Calculated properties

With PBEsol, we obtain for CuInSSe (#6) (2 + 2 superlattice) a volume of 22.4 Å³ per atom. Calculations on CrHf2Zn (#123) with PBEsol yield a volume of 16.7 Å³ per atom. With PBEsol, we obtain for NaPoSe2 (#141) a volume of 26.4 Å³ per atom. Calculations on Ni3Ti2 (#63) with HSE06 yield a volume of 12.6 Å³ per atom. Calculations on titanium disulphide (#122) with PET-OMat-S (machine-learned potential) yield a volume of 27.5 Å³ per atom. Experiment gives TiS2 (C2/m) a volume of 39.12 Å³/atom (diffraction). With HISS, we obtain for AlCa2La2Zn2 (#166) (2 + 2 superlattice) a volume of 29.7 Å³ per atom. With PBEsol, we obtain for hexagonal Ni3Sn a volume of 12.4 Å³ per atom. Experimentally, Ni3Sn (P63/mmc) has a volume of 12.89 Å³/atom (diffraction). With r²SCAN, we obtain for BaSrNi2S6 (P-6m2) (1 + 1 superlattice) a volume of 21.0 Å³ per atom. With r²SCAN, we obtain for BRuY2Zn (#123) a volume of 20.1 Å³ per atom. Calculations on ordered InAl0.5Ga0.5Se3 (#160) (2 + 2 superlattice) with SevenNet-l3i5+D3(BJ) (machine-learned potential) yield a volume of 25.4 Å³ per atom. With PBEsol, we obtain for AlCdGaTi (#47) (1 + 1 superlattice) a volume of 16.4 Å³ per atom. Calculations on C3Hf2SZr2 (#35) (2 + 2 superlattice) with PBEsol yield a volume of 13.6 Å³ per atom. With PBEsol, we obtain for CMo2 (P-3m1) a volume of 12.2 Å³ per atom. Calculations on Co3Ir4Ni3 (#123) (1 + 1 superlattice) with PET-OMat-S (machine-learned potential) yield a volume of 12.4 Å³ per atom. Calculations on ordered PbCd0.5Hg0.5S1.5Se0.5 (#160) (2 + 2 superlattice) with r²SCAN yield a volume of 24.2 Å³ per atom. With r²SCAN, we obtain for BaCaOSnSr (#47) (3 + 3 superlattice) a volume of 27.8 Å³ per atom.